Calculated properties

compound; symmetry; experimental value; method; remark; result
NiSiSe; Pca2₁; -; r2SCAN, of the electrons alone, at long wavelengths; -; "refractive index 4.904; birefringence Δn 0.017"
Ba3Sn4F2; I4/mmm; -; r2SCAN+rVV10, for the best-conducting or the mean polarisation; -; ħω_p of the lowest plasmon (most conductive polarisation or polarisation average) 8.52 eV
SmSCl; Pmmn; -; r2SCAN, of the electrons alone, at long wavelengths; -; "birefringence Δn 0.325; refractive index 2.094"
RhReAs2Te2; P21; -; r2SCAN; -; "density 9.38 g/cc; signed distance to the hull of all other phases (positive above) 41 meV atom⁻¹; E_coh 4.21 eV atom⁻¹"
RbErO₂; R-3m; -; HSE06; 4f levels left out; calculated smallest direct band-gap energy Eg,dir 5.31 eV
orthorhombic perovskite NaZnF₃; -; volume 11.72 Å³/atom (293 K, diffraction); HSE06+D3; -; average volume per atom 11.5 A^3/atom
MgP₂O₆; P4₃2₁2; MgP2O6 (amorphous): refractive index 1.4974 (at 546.06 nm, melt-quenched glass); r2SCAN, of the electrons alone, at long wavelengths; -; "birefringence Δn 0.012; refractive index 1.534"
LiMnSb; R-3m; -; r2SCAN; or more; highest hole effective mass in any crystal direction 50 m_0
Cr₂Se₃; P6₃/mcm; Cr2Se3 (R-3): volume 19.49 Å³/atom (diffraction); r2SCAN+rVV10; -; average volume per atom 19.0 A^3/atom
N2BrCl; Pmma; -; r2SCAN+D4; -; calculated electronic band gap 2.24 eV
HfSbTe; Immm; -; r2SCAN+D4; -; "density 9.41 g/cc; signed distance to the hull of all other phases (positive above) -14 meV atom⁻¹; N(EF) 0.15 per eV per atom"
LiLa₃Bi₅; P6₃/mcm; -; LDA; -; "density 9.60 g/cc; N(EF) 0.62 per eV per atom"
Ba₃InS₄Cl; I4/mcm; -; r2SCAN+rVV10; -; "density 4.57 g/cc; signed distance to the hull of all other phases (positive above) -22 meV atom⁻¹; E_coh 4.69 eV atom⁻¹"
guyanaite (CrO(OH)); Pmn2₁; -; r2SCAN+rVV10; -; "site magnetic moment (max.) 2.37 μB; μ0M 0.00 T; lowest energy among non-FM spin configurations, referenced to FM -14.1 meV per magnetic atom"
Sr₈Ni₂GeSi; P-6m2; -; r2SCAN; -; "site magnetic moment (max.) 0.13 μB; μ0M 0.00 T; magnitude of the spin polarization at the Fermi level 1 %"
KCdTl; P4/nmm; -; rev-vdW-DF2; -; magnetic moment per atom 0.00 Bohr magnetons per atom